DFT results

With HSE, we obtain for ordered Sn0.2Ge0.4Si0.4 (C2/m) a theoretical minimum direct energy gap of 0.905 eV. Calculations on the (001) surface of CrRh2Te4 (C2/m) (11.8 Å film) with HSE yield a theoretical band gap E_g of 0.00 eV. Calculations on SrAl4Ga2 (Pmm2) with HSE (remark: doubtful: it includes the strain energy of another functional's geometry) yield an energy relative to the composition-weighted average of SrGa6 and SrAl6 in their P4/mmm forms of -25.61 meV/atom. Calculations on zinc-blende BeO(110) surface (13.4 Å film) with HSE yield a theoretical band gap E_g of 7.42 eV. Experiment gives bulk BeO (wurtzite, P63mc) a band gap of 10.6 eV. With rVV10, we obtain for ZnAs2F12 (P-1) a heat of formation of -2.16 eV per atom. Calculations on ordered Mg0.5Hg0.5S0.25Te0.75 (Pm) with LDA (remark: doubtful: the gap is so narrow that the bands may be inverted) yield an effective mass of electrons of 0.06 m0. With r²SCAN, we obtain for Er2Si2O7 (C2/m) (remark: doubtful: the cell isn't fully relaxed) a magnetic moment per atom of 0.55 μB per atom. Calculations on Ga substituting for Y in YAlN2 (Pna21) (1 in 8) with PET-OMat-S (machine-learned potential) yield a substitution energy E_sub of 2.37 eV.